First-principles data

According to DFT-PBEsol, NiFe (space group #12) has a magnetic moment of 1.6 μB per atom. When Fe0.5Ni0.5 (alloy, Fm-3m) is measured, the saturation moment per atom is 1.65 μB (magnetisation).
According to HSE03, Fe$_{2}$Sb (space group #129) has a magnetic moment of 2.0 μB per atom.
At the AM05 level, B19 TiAu (space group Pmma) (+0.5% biaxial strain in the (001) plane) shows a magnetic moment of 0.2 μB per atom.
At the r2SCAN+SOC level, Ni$_{2}$RhAl (space group #123) shows a magnetic moment of 0.3 μB per atom.